Relaxed structures from a DFT study of AlAs (F-43m) with Te on 3.12% of the As sites (6.8×10²⁰ cm⁻³); periodic array of neutral dopants, at the undoped r2SCAN lattice

They can include metastable forms, forms that only their symmetry keeps from distorting, and reference structures, such as a clean host or a free molecule. Many lattices were held, and may come from another functional.

A doped cell (32 Al, 31 As and 1 Te atoms), relaxed in r2SCAN on the undoped crystal's lattice:
64
Lattice="11.3574 0 0 0 11.3574 0 0 0 11.3574" pbc="T T T"
Al 5.696 -0.001 0.002
Al 8.51 2.848 0.009
Al 2.844 2.851 0.003
Al 0.002 5.662 0.003
Al 5.693 5.664 0.009
Al 8.509 8.514 0.003
Al 11.229 0.13 0.133
Al 2.976 8.383 0.136
As 1.438 1.442 1.446
As 7.102 1.42 1.423
As 4.264 4.256 1.424
As 9.939 4.256 1.424
As 1.407 7.072 1.446
As 7.101 7.095 1.423
As 9.917 9.921 1.446
As 4.287 9.951 1.446
Al 5.683 2.837 2.842
Al 8.52 5.677 2.84
Al 2.844 -0.001 2.855
Al 8.51 0.005 2.852
Al 11.353 2.848 2.853
Al 2.85 5.666 2.852
Al 0.001 8.514 2.855
Al 5.693 8.508 2.853
As 4.264 1.42 4.261
As 9.938 1.42 4.26
As 1.424 4.257 4.26
As 7.102 4.257 4.261
As 4.264 7.093 4.262
As 9.938 7.093 4.261
As 1.423 9.936 4.261
As 7.102 9.935 4.26
Al 0.001 0 5.666
Al 5.694 0.006 5.668
Al 2.849 2.848 5.669
Al 8.521 2.838 5.68
Al 5.682 5.676 5.681
Al 11.353 5.665 5.668
Al 2.844 8.514 5.667
Al 8.51 8.509 5.669
As 1.408 1.44 7.077
As 7.102 1.42 7.098
As 4.263 4.256 7.098
As 9.938 4.257 7.098
As 1.438 7.071 7.075
As 7.102 7.095 7.098
As 4.286 9.922 7.075
As 9.917 9.951 7.076
Al 2.975 0.129 8.389
Al 11.228 8.383 8.387
Al 5.693 2.849 8.512
Al 0.001 2.85 8.517
Al 2.844 5.664 8.519
Al 8.51 5.665 8.512
Al 5.695 8.515 8.518
Al 8.507 11.356 8.518
As 9.916 1.442 9.924
As 1.423 4.257 9.938
As 7.102 4.256 9.94
As 4.287 7.073 9.925
Te 1.422 9.935 9.94
As 7.102 9.935 9.939
As 4.287 1.443 9.954
As 9.918 7.071 9.955
